First-principles data

Compound	Symmetry	Case	Method	Calculated band gap [eV]	experiment
In4N3As	Amm2	(010)-plane biaxial strain: +1%	DFT-PBEsol	0.0	-
cubic strontium hafnium oxide	-	-	GW (G₀W₀@PBE)	5.4	band gap 6.1 eV (cubic perovskite)
RhNiCu	I4mm	(001)-plane biaxial strain: +1%	DFT-PBE	0.0	-
chalcopyrite MgSiN2	I-42d	-	HSE06@PBE	4.8	MgSiN2 (wurtzite-type superstructure, orthorhombic, Pna21): band gap 5.6 eV (powder, X-ray absorption and emission spectroscopy)
platinum digermanide	P6/mmm	-	DFT (LDA)	0.0	PtGe2 (Pnnm): band gap 0 eV (metallic, no gap)
TeSe5	C2	+1.5% biaxial strain in the (010) plane	HSE06@PBE	0.7	-
NbW2Mo3	Cmm2	(010) plane strained biaxially by +3%, remaining dimensions unchanged	DFT-PBE	0.0	-
Fe3Ir6GeSi2	P-3m1	-	DFT-PBEsol	0.0	-
PbRuS4	Cmmm	-	DFT-r2SCAN	0.0	-
SnBi	I-4m2	(100) plane strained biaxially by +3.6%, remaining dimensions unchanged	DFT-PBE	0.0	-
silicon dioxide	I4/mmm	-2% axial strain in the [100] direction	WC	6.7	unstrained SiO2 (amorphous): band gap 8.9 eV (approximate)
bismuth antimonide	P4/mmm	-	r²SCAN+rVV10	0.0	-
SbVN2Cl2	-	free-standing 2D crystal, biaxial strain ε∥ = -1.6%	DFT-PBEsol	0.0	-
NbVGa6	C2/m	-	DFT (LDA)	0.0	-
Al6WO12	R-3	-	HSE06@PBE	5.0	-
CaGaSnH	P3m1	-	DFT-r2SCAN	0.5	-
In2PAs	P-4m2	shear strain of +2.4% between the [110] and [001] directions	DFT-HSE06	0.9	-
2H-tin(IV) sulfide	-	under an applied pressure of 1.5 GPa	DFT-HSE06	1.7	SnS2 (2H polytype, hexagonal layered, P-3m1) at ambient pressure: band gap 2.25 eV (single crystal, 300 K, FTIR optical absorption)
K2ClF	P4/mmm	-	DFT-PBE	5.0	-
HfNiSi	F-43m	at 16 GPa	GW (G₀W₀@PBE)	1.4	-
Al3As2Sb	I-4m2	-1.5% axial strain in the [001] direction	HSE06@PBE	1.8	-
Hf2Se3S	-	free-standing 2D crystal, uniaxial strain of +1.6% parallel to the shortest primitive vector, no Poisson relaxation	DFT-PBEsol	0.5	-
YScIn2N4	Pmm2	+0.8% axial strain in the [100] direction	mBJ	2.2	-
cubic caesium germanium iodide	Pm-3m	-	GW (G₀W₀@PBE)	1.1	CsGeI3 (phase not stated): band gap 1.6 eV (approximate value)